We ran PET-OMat-S (machine-learned potential) on PdNiIn$_2$Bi [P3m1] (+1.5% (10$\bar{1}$0) biaxial strain) and found that its V/N is 21.5 Å3/atom. We ran MACE-MPA-0 (machine-learned potential) on ilmenite-type CoTiO$_3$ (remark: not the ground state) and found that its V/N is 10.7 Å3/atom. Experimentally, CoTiO3 (R-3) has a volume of 10.31 Å³/atom (diffraction). When PtNiGeSi [P4mm] is calculated with r2SCAN, the V/N is 13.9 Å3/atom. We ran PET-OMat-S (machine-learned potential) on InGa$_2$Se$_4$ [P$\bar{4}$2m] and found that its V/N is 29.3 Å3/atom. We ran PBEsol on AlB2-type VB2 [P6/mmm] and found that its V/N is 7.7 Å3/atom. As measured, it has a volume of 7.82 Å³/atom (diffraction). We ran LDA+SOC on Ti$_2$PSb [P6$_3$/mmc] (uniaxial [11$\bar{2}$0] strain of +1%) and found that its V/N is 17.1 Å3/atom. When SrCaPt6Ga4 [P6/mmm] is calculated with PBEsol, the V/N is 17.8 Å3/atom. We ran PBEsol on NbTe$_4$ [P4/mcc] (+0.75% (100) biaxial strain) and found that its V/N is 29.0 Å3/atom. Experimentally, unstrained NbTe4 (P4/mcc) has a volume of 27.67 Å³/atom (diffraction). When TlSbF$_8$ [Amm2] is calculated with PET-MAD-S 1.6 (machine-learned potential), the V/N is 13.8 Å3/atom. When rhodplumsite (Rh$_3$Pb$_2$S$_2$) is calculated with PET-OMAD-S (machine-learned potential), the V/N is 18.5 Å3/atom. When Li2PbI4 [Imma] is calculated with PBEsol, the V/N is 34.5 Å3/atom. When K$_3$Ag$_3$SbAs [R3m] is calculated with rVV10, the V/N is 29.6 Å3/atom. We ran PBEsol on Pb5SO8 [P21/c] (+1% biaxial strain in the (001) plane) and found that its V/N is 17.9 Å3/atom. In the lab, unstrained Pb5SO8 (P21/c) shows a volume of 17.52 Å³/atom (diffraction). We ran rVV10 on C$_9$H$_{10}$N$_2$ [P2$_1$] and found that its V/N is 9.0 Å3/atom. In experiments on it, the volume is 9.33 Å³/atom (153 K, diffraction). When Y2CoNi [P4/mmm] is calculated with LDA, the V/N is 17.4 Å3/atom. We ran r2SCAN on CdCrF$_6$ [R$\bar{3}$] and found that its V/N is 13.3 Å3/atom. Experimentally, CdCrF6 (R-3) has a volume of 13.42 Å³/atom (diffraction). When PbSi$_4$O$_9$ [C2] is calculated with SCAN+rVV10, the V/N is 11.0 Å3/atom. We ran MACE-MPA-0 (machine-learned potential) on Pt$_3$In$_7$ [Im$\bar{3}$m] and found that its V/N is 22.0 Å3/atom. Experimentally, it has a volume of 20.95 Å³/atom (293 K, diffraction). When K$_4$AuCuAsP [Cm] is calculated with r2SCAN, the V/N is 27.6 Å3/atom. We ran HSE06+D3 on AuAsS [Pca21] and found that its V/N is 21.9 Å3/atom. We ran vdW-DF3-opt2 on In4Al2N5P [P3m1] and found that its V/N is 15.2 Å3/atom. When AgCu$_3$Au$_3$In [P$\bar{6}$m2] (pressure: 9 GPa) is calculated with r2SCAN, the V/N is 15.0 Å3/atom. When ScGe$_3$ [P6$_3$/mmc] is calculated with PET-OMat-S (machine-learned potential), the V/N is 18.8 Å3/atom. We ran SOGGA on VCo3 [Pm-3m] (+1% biaxial strain in the (111) plane) and found that its V/N is 10.5 Å3/atom. In the lab, unstrained VCo3 (P6/mmm) shows a volume of 11.21 Å³/atom (diffraction). We ran r2SCAN on AgIn2AsS4 [Pmn21] and found that its V/N is 24.4 Å3/atom. When beta-Ga$_2$Se$_3$ [Cc] (uniaxial [001] strain of -2%) is calculated with r2SCAN, the V/N is 24.9 Å3/atom. In experiments on unstrained Ga2Se3 (Cc), the volume is 24.56 Å³/atom (diffraction). When Mo$_6$SnPb [Pm$\bar{3}$] (-0.75% (001) biaxial strain) is calculated with PBEsol, the V/N is 16.3 Å3/atom. When FeIr$_2$Zn [R$\bar{3}$m] (FM configuration) is calculated with r2SCAN (remark: doubtful), the V/N is 13.6 Å3/atom. When NaCa$_3$Ta$_4$N$_8$ [R$\bar{3}$m] is calculated with r2SCAN, the V/N is 12.0 Å3/atom. When ZrCo5 [F-43m] (-3.6% uniaxial strain along [111]) is calculated with SevenNet-l3i5 (machine-learned potential), the V/N is 12.6 Å3/atom. When double perovskite MgLa$_2$GeO$_6$ is calculated with HSE06, the V/N is 11.7 Å3/atom. When CdGeTe [P3m1] is calculated with rVV10, the V/N is 28.3 Å3/atom.